formula	space group	system	functional	remark	result	measured
BiGaN2	P3m1, no. 156	-	DFT-PBEsol	-	theoretical density 8.094 g/cm3; average nearest-neighbour interatomic distance 2.055 Å; a 3.333 Å; c-axis length 6.542 Å; average Bi-site bond length (4 nearest neighbors) 2.424 Å	-
purple plague (AuAl2)	Fm-3m	-0.8% uniaxial strain along [001]	DFT-PBEsol	-	V/N 18.3 Å³/atom	unstrained AuAl2 (Fm-3m): volume = 18.00 Å³/atom (diffraction)
Ba2CaHf3O9	P-3m1, no. 164	-	DFT-PBEsol	doubtful	hole conductivity effective mass (directional harmonic mean) 1.258 mₑ	-
CrB-type HfAl	Cmcm	-	DFT-r2SCAN	-	heat of formation -0.45 eV atom⁻¹	formation enthalpy = -79.79 kJ/mol (direct synthesis calorimetry)
VNbCSi	R3m	on the lattice of TaNbCSi	DFT-PBE	-	electronic density of states near the Fermi level (within about 0.2 eV) 0.894 states/eV per atom; mean carrier speed at the Fermi energy 3.386 10⁵ m/s	-
Cd5ZnO6	P-3m1, no. 164	at 5 GPa	DFT-r2SCAN	-	calculated VBM–CBM gap 0.22 eV	Cd5ZnO6 (alloy, Fm-3m): band gap = 1.09 eV (film, ARPES)
RhCu	P-6m2, no. 187	-	DFT-r2SCAN	-	net magnetization 0.32 Bohr magnetons per atom	-
LiGaTe2	R3m, no. 160	on the lattice of LiInTe2	DFT-PBE	doubtful	C44 7.50 GPa; νH 0.280; longitudinal sound speed in the polycrystalline material 2.329 km/s; isotropic aggregate VS 1.287 km/s; θD from the mean sound velocity 132.0 K	-
ScAlN2	P3m1	-	PBE0	-	calculated minimum direct band gap 5.219 eV	-
SrPtCoAs2	P21/c	-	DFT-PBE	-	net magnetization 0.00 Bohr magnetons per atom	-
InC	P6_3mc, no. 186	-	DFT-r2SCAN	-	electronic density of states near the Fermi level (within about 0.2 eV) 0.643 states/eV per atom; mean carrier speed at the Fermi energy 5.032 10⁵ m/s	-
FeRuCo3Ni3	P-4m2	-2% uniaxial strain along [100]	DFT-PBE	-	net magnetization 1.27 Bohr magnetons per atom	-
calcite-type GaBO3	R-3c	-	DFT-r2SCAN	doubtful	hole conductivity effective mass (directional harmonic mean) 1.413 mₑ	-
NbWS3Se	P3m1, no. 156	-1% biaxial strain in the (0001) plane	PBE+D3(BJ)	-	relative change in the (0001) interplanar spacing 0.312 %	-
HfZrTiO6	Imm2, no. 44	-	DFT-PBE	doubtful	conduction-band effective mass 1.75 mₑ	-
CrTi6C4Zr	P-6m2	-	PET-OMat-S (machine-learned potential)	without LO-TO splitting	highest optical phonon frequency at Γ 658 cm^-1	-
2H-GaCuO2	P6_3/mmc, no. 194	-	HSE06+D3(BJ)-ATM	-	calculated minimum direct band gap 3.494 eV	GaCuO2 (Pna21): band gap = 1.47 eV (powder, diffuse reflectance absorption edge)
RuPt	P-6m2, no. 187	-	WC	-	electronic density of states near the Fermi level (within about 0.2 eV) 1.387 states/eV per atom; mean carrier speed at the Fermi energy 3.585 10⁵ m/s	-
Pb3TeO6	P2_1/m, no. 11	-	DFT (LDA)	doubtful	hole conductivity effective mass (directional harmonic mean) 2.160 mₑ	-
PtNi3Si4	Pm, no. 6	-	DFT-r2SCAN	-	electronic density of states near the Fermi level (within about 0.2 eV) 0.274 states/eV per atom	-
Ge2Sb2Te5	Cm, no. 8	-2% biaxial strain in the (001) plane	DFT-PBE	-	average in-plane stress (tensile positive) -1.849 GPa	-
HfZrTiN3	P3m1, no. 156	+3% biaxial strain in the (0001) plane, other dimensions held	DFT-PBEsol	-	strain energy 35.54 meV/atom; average in-plane stress (tensile positive) 16.61 GPa	-
ScNbB4	P6/mmm	-	PET-OMAD-S (machine-learned potential)	-	bulk modulus K 215 GPa	-
ZrVNiSi2	I-4m2	-	SevenNet-0 (machine-learned potential)	-	frequency of the lowest Γ-point optical mode (negative values denote imaginary frequencies) 126.7 cm^-1	-